Simulation summary

| compound | space group | case | theory | remark | result | experiment |
|---|---|---|---|---|---|---|
| GeAsSe | #52 | +3% biaxial strain in the (001) plane | r2SCAN+D3(BJ) | - | unit cell dimension a 5.234 Å; b lattice parameter 10.49 Å; lattice parameter c 11.55 Å; mass density 4.746 g/cm3; nearest-neighbor distance averaged over all atoms 2.407 Å; minimum first-shell coordination distance d_min of Se 2.372 Å | GeAsSe (Pnna): a = 5.062, b = 10.117, c = 11.687 Å (diffraction, on the paper's own axes); unstrained GeAsSe (Pnna): density = 5.03 g/cm³ (X-ray density, X-ray diffraction) |
| ordered In0.25Ga0.75As | #25 | +0.5% biaxial strain in the (010) plane | HSE | - | unit cell dimension a 4.108 Å; b lattice parameter 8.173 Å; lattice parameter c 5.818 Å; mass density 5.302 g/cm3; nearest-neighbor distance averaged over all atoms 2.486 Å; minimum first-shell coordination distance d_min of As 2.457 Å | - |
| BiSbSeTe2 | #10 | -0.75% uniaxial strain along [010] | r2SCAN+D3(BJ) | - | unit cell dimension a 7.384 Å; b lattice parameter 4.214 Å; lattice parameter c 10.56 Å; mass density 6.923 g/cm3; nearest-neighbor distance averaged over all atoms 2.996 Å; minimum first-shell coordination distance d_min of Bi 3.039 Å | - |
| CaScCu2Pb2 | #164 | - | r²SCAN | - | unit cell dimension a 4.512 Å; lattice parameter c 7.549 Å; mass density 7.817 g/cm3; nearest-neighbor distance averaged over all atoms 2.808 Å | - |
| platinum silicide (PtSi) | #129 | - | r²SCAN | - | unit cell dimension a 3.433 Å; lattice parameter c 4.936 Å; mass density 12.74 g/cm3; nearest-neighbor distance averaged over all atoms 2.414 Å | PtSi (orthorhombic, Pnma): density = 12.4 g/cm³ (298 K) |
| CsLiMnTe2 | I-4m2 | - | HSE | not the ground state | unit cell dimension a 4.614 Å; lattice parameter c 15.73 Å; mass density 4.463 g/cm3; nearest-neighbor distance averaged over all atoms 3.040 Å; average nearest-neighbor distance around Li (CN = 4) 2.794 Å | - |
| CuIn2PSe2 | #119 | at 8 GPa | r²SCAN | - | unit cell dimension a 4.021 Å; lattice parameter c 16.78 Å; mass density 5.899 g/cm3; nearest-neighbor distance averaged over all atoms 2.405 Å; minimum first-shell coordination distance d_min of P 2.471 Å; longest P bond length in the first coordination shell 2.471 Å | - |
| Al2SnSe | I-42d | - | r²SCAN | - | unit cell dimension a 5.968 Å; lattice parameter c 12.09 Å; mass density 3.882 g/cm3; nearest-neighbor distance averaged over all atoms 2.580 Å; minimum first-shell coordination distance d_min of Se 2.565 Å; longest Se bond length in the first coordination shell 2.565 Å | - |